CrAu2 (space group Pnma)
functional: r2SCAN meta-GGA
E_form: -0.10 eV per atom

MgNa2Si (space group P63/mmc, #194)
functional: DFT (PBE)
total magnetic moment per atom: 0.00 μ_B/atom

Na2SbAsSe4 (space group Pc, #7)
functional: r2SCAN meta-GGA
calculated band gap E_g: 1.12 eV

α-LiNH2
functional: HSE06 hybrid DFT
mean atomic volume: 8.0 Å³/atom
experiment: volume = 8.15 Å³/atom (diffraction)